1. monoclinic O₁₂Pr₂W₃ (C2/c): HSE06 volume 15.0 Å³ per atom
2. monoclinic Bi₅NaO₁₈Ta₄ (Cm): r2SCAN volume 13.5 Å³ per atom
3. perovskite MgGeO3 (Pnma): HSE06 volume 9.1 Å³ per atom [observed: MgGeO3 (C2/c): volume = 10.88 Å³/atom (293 K, diffraction)]
4. monoclinic CaCrLaMoO₆ (Pc): r2SCAN volume 11.9 Å³ per atom
5. YAuPb (F-43m): r2SCAN volume 26.1 Å³ per atom [observed: volume = 25.39 Å³/atom (diffraction)]
6. Cu2CdSiTe3S (Cm): r2SCANh volume 25.5 Å³ per atom
7. tetragonal Ru₃Ta₂Y (P4/mmm): r2SCAN volume 17.2 Å³ per atom
8. orthorhombic GeHfTe₄ (Cmc2₁): r2SCAN+D4 volume 30.1 Å³ per atom [observed: volume = 29.03 Å³/atom (290 K, diffraction)]
9. α-rubidium azide (I4/mcm): r2SCANh volume 18.6 Å³ per atom
10. ZrSb12O20 (I23): r2SCANh volume 15.2 Å³ per atom
11. monoclinic As₃PSi₂Zn₂ (C2): r2SCAN volume 20.8 Å³ per atom
12. orthorhombic Cu₃NbSe₂Te₂ (Cmm2): HSE06 volume 25.4 Å³ per atom